With DFT (PBEsol), we obtain for FeAl2O4 in Fd-3m (+2.25% biaxial strain in the (001) plane, other dimensions held) a largest spin moment on one atom of 3.477 μB, an energy relative to the unstrained cell of 12.17 meV/atom and a mean in-plane stress, positive in tension of 8.953 GPa. With r2SCAN meta-GGA, we obtain for MnSiO4 in P213 a largest spin moment on one atom of 2.980 μB. With PBE+U, we obtain for Rb2VI6O18 in P-1 a largest spin moment on one atom of 1.010 μB. Experiment gives LiMnAs (P4/nmm) an ordered moment of 3.72 μB (tetragonal, antiferromagnetic, for Mn, 1.6 K, neutron powder diffraction). With DFT (PBEsol), we obtain for LiMnAs in P4/nmm a largest spin moment on one atom of 3.343 μB. With DFT (PBEsol), we obtain for EuIn2Si2 in P4mm a largest spin moment on one atom of 6.565 μB. With r2SCAN meta-GGA, we obtain for Sr2MnFeO5 in Fmmm a largest spin moment on one atom of 3.930 μB. With DFT (PBE), we obtain for Zr6Ni16SiAs6 in Fm-3m a largest spin moment on one atom of 0.000 μB. With DFT (PBE), we obtain for CaMnN2 in P63/mmc (+1.5% biaxial strain in the (11-20) plane, other dimensions held) a largest spin moment on one atom of 2.881 μB, an energy relative to the unstrained cell of 5.830 meV/atom and a mean in-plane stress, positive in tension of 5.871 GPa.